According to DFT (PBEsol), Ni6GeSi5 (Pmm2, #25) (biaxially strained by -3.6% in the (001) plane) has a cell volume per atom of 11 Å³ per atom.

At the DFT-LDA level, TiTaS2Se2 (P3m1, #156) (remark: doubtful: it includes the strain energy of another functional's geometry) shows a formation energy from the elements of -1.1 eV atom⁻¹.

At the DFT (PBE) level, t-zirconium(IV) oxide (remark: without LO-TO splitting) shows an ω_max(Γ) of 621 cm-1. Experiment gives it a highest zone-centre phonon of 648 cm⁻¹ (tetragonal, powder, Raman spectroscopy).

At the DFT-LDA level, L10 CuNi (biaxially strained by +1.5% in the (100) plane) (remark: without LO-TO splitting) shows an ω_max(Γ) of 285 cm-1.

At the DFT (PBE) level, Ni2PdCo2Fe5 (P4/mmm, #123) (uniaxially strained by +0.75% along [001]) shows a unit-cell parameter a of 2.966 Å, a unit cell dimension c of 13.65 Å, a mass density of 8.584 g/cc, an average distance from each atom to its closest neighbor of 2.479 Å, a minimum distance from Ni to its nearest neighbors of 2.461 Å and a maximum distance from Ni to its first-shell neighbors of 2.646 Å.

According to DFT (PBE), ordered GaAs0.75P0.25 (P-43m, #215) has a formation energy from the elements of -0.4 eV atom⁻¹.

According to r2SCAN meta-GGA, LaTaO4 (Cmc21) (+4.5% shear strain between [100] and [010]) (remark: doubtful: two programs disagree under PBEsol) has a hole effective mass mh* harmonically averaged over directions of 2.720 m_0.

At the PET-OMAD-S (machine-learned potential) level, Zn2CdO3 (Imm2, #44) (biaxially strained by -0.75% in the (100) plane) shows a cell volume per atom of 13 Å³ per atom.

At the DFT (PBEsol) level, PdNiSi2 (P21) (-1.5% uniaxial strain along [001]) (remark: doubtful) shows a uniaxial tensile stress (negative in compression) of -1.061 GPa.

At the DFT (PBE) level, NiFeVGe (F-43m, #216) (remark: doubtful) shows a magnetic moment per atom of 0.3 μB per atom.

According to DFT (PBE), GaSc4Al2N7 (I4mm) has a hole effective mass mh* harmonically averaged over directions of 0.356 m_0.

According to PBE+U, Co2YLaO6 (P-3m1, #164) (remark: not the ground state) has a calculated band-gap energy of 0.0 eV.